Calculated properties

Q: What does HSE06+D3 give for S (Cmme) (at 8 GPa)?
A: The volume is 19 Å³ per atom.
In experiments on S (Fddd) at ambient pressure, the volume is 26.15 Å³/atom (293 K, diffraction).

Q: What does AM05+U give for rhombohedral ordered Cd$_{0.5}$Zn$_{0.5}$S (R3m, rhombohedral)?
A: The volume is 22 Å³ per atom.

Q: What does B1WC give for cubic TaNiGa (F$\bar{4}$3m, cubic) (under biaxial strain of +2% in the (001) plane)?
A: The volume is 15 Å³ per atom.

Task: estimate the PBEsol result for tetragonal Sc$_{4}$RuIr$_{3}$ (I4/mmm, tetragonal).
Answer: volume 16 Å³ per atom